DFT results

* 4H-Ge: rSCAN volume per atom 23 Å^3/atom [lab value: Ge (Fd-3m): volume = 22.64 Å³/atom (298 K, diffraction)]